r2SCAN predicts that Sc10Mg5B12F3 [P31m] (remark: the magnetic order is undecided) has a largest atom-resolved magnetic moment of 0.06 Bohr magnetons, a saturation magnetization of 0.01 T and a magnitude of the spin polarization at the Fermi level of 2 %.
r2SCAN predicts that the Lu21In6HfN28 (01-12) surface [R-3] has a work function φ of 3.08 eV.
r2SCAN gives α-PbO2-type GeO2 [Pbcn] a shear modulus of elasticity of 148 GPa and a tensile modulus of 375 GPa. In the lab, GeO2 (amorphous) shows a shear modulus of 18 GPa and a Young's modulus of 43 GPa.
r2SCAN predicts that W3Mo5 [Pmm2] has a bulk modulus of 290 GPa.
vdW-DF-cx predicts that Pt8Cu7In3 [Cmmm] has a net spin moment of 0.00 μ_B/atom.
r2SCAN predicts that the Sr2PtO4 (22-41) surface [P-62m] (remark: may be polar) has a surface formation energy of 1.23 J m-2.
r2SCAN gives La15Al16O48 [R32] a shear modulus of elasticity of 107 GPa and a tensile modulus of 271 GPa.
r²SCAN+rVV10 predicts that YAlTe3 [Cmc21] has a net spin moment of 0.00 μ_B/atom.
r2SCAN predicts that SrCu9Al4 [R-3m] has a mean atomic volume of 14.7 Å³/atom.
r2SCAN predicts that Y3Mg50Zr [P3m1] has a crystal density of 2.07 g cm⁻³, an energy relative to competing phases of 38 meV/atom, an E_coh per atom of 1.90 eV/atom and an electronic density of states at the Fermi level N(E_F) of 0.50 per eV per atom.
r2SCAN predicts that TiNbMo [I4mm] has a crystal density of 7.84 g cm⁻³, an energy relative to competing phases of 39 meV/atom, an E_coh per atom of 5.64 eV/atom and an electronic density of states at the Fermi level N(E_F) of 1.35 per eV per atom.
PBEsol predicts that Dy5Lu3Ir2In2 [F-43m] has a crystal density of 10.89 g cm⁻³, an energy relative to competing phases of 7 meV/atom and an electronic density of states at the Fermi level N(E_F) of 0.53 per eV per atom.
r2SCAN gives BaLa2Ir2H12Te [C2/m] a net spin moment of 0.00 μ_B/atom.
r2SCAN predicts that the (10-2) surface of Sc2Zr3CoNi4Sn5 [C2] has a surface formation energy of 1.69 J m-2.
r2SCAN predicts that ThSiC2 [I-42d] has a mean atomic volume of 14.0 Å³/atom.
HSE06 gives Ag2Si3O7 [Cmc21] a calculated band gap of 3.08 eV.
r²SCAN+rVV10 predicts that Cs2AsSe2 [C2/m] has a crystal density of 4.31 g cm⁻³, an energy relative to competing phases of 32 meV/atom and an E_coh per atom of 3.02 eV/atom.
r2SCAN gives the (001) surface of W3ReGa [P4/nmm] (remark: on (001), next to Ga) a r2SCAN activation energy for H2O dissociation from the gas phase of 0.09 eV, a dissociation barrier of adsorbed H2O (r2SCAN) of 0.51 eV, a r²SCAN transition state energy for dissociative chemisorption of H2O of 0.09 eV and an energy of dissociatively adsorbed H2O with adjacent fragments, using the r²SCAN functional of -1.04 eV.
PBEsol predicts that CsMgMnSbO6 [P-1] has a crystal density of 4.75 g cm⁻³ and an energy relative to competing phases of 10 meV/atom.
r2SCAN predicts that Sr2GeO4 [Fddd] has a net spin moment of 0.00 μ_B/atom.
r²SCANh predicts that Ba23PdMo8O48 [P4/m] has a mean atomic volume of 16.3 Å³/atom.
r2SCAN predicts that the Pd4Sb (113) surface [P-1] has a work function φ of 4.87 eV.
r²SCAN+rVV10 gives the (001) surface of Li5Bi4S9 [I4/mmm] a work function φ of 5.22 eV.
r2SCAN gives the Co2NbAl (11-20) surface [P63/mmc] a work function φ of 4.73 eV.
r2SCAN predicts that NaFe10Co12Bi2 [Pmmm] has a formation energy per atom of -0.17 eV/atom.
r2SCAN predicts that RbSc(CO3)2 [R-3] has a mean atomic volume of 13.6 Å³/atom.
r2SCAN predicts that Mg6Zn5In2Sb2O18F2 [I-4] has a crystal density of 5.29 g cm⁻³, an energy relative to competing phases of 38 meV/atom and an E_coh per atom of 4.51 eV/atom.
the study of a defect in HSE06 (on r²SCAN's structures) gives a F_O center in NdTaO4 [C2/c] (remark: 4f levels left out) a dopant donor ionisation energy from the conduction-band edge calculated with HSE06 of 0.89 eV and a HSE06 acceptor ionisation energy of the defect, measured from the top of the valence band of 4.95 eV.
r2SCAN predicts that Na3CuNb4O12 [P-1] has a shear modulus of elasticity of 39 GPa and a tensile modulus of 102 GPa.
r²SCANh predicts that La2Mo3O12 [C2/c] has a calculated band gap of 4.95 eV. When it is measured, the band gap is 3.6 eV (crystalline La2Mo3O12 with isolated MoO4 tetrahedra, powder, diffuse reflectance).
r²SCAN+rVV10 gives CuSbS3 [R-3] a mean atomic volume of 20.7 Å³/atom.
r²SCANh gives LiRh2O4 [P2/m] (remark: the magnetic order is undecided) a net spin moment of 0.00 μ_B/atom.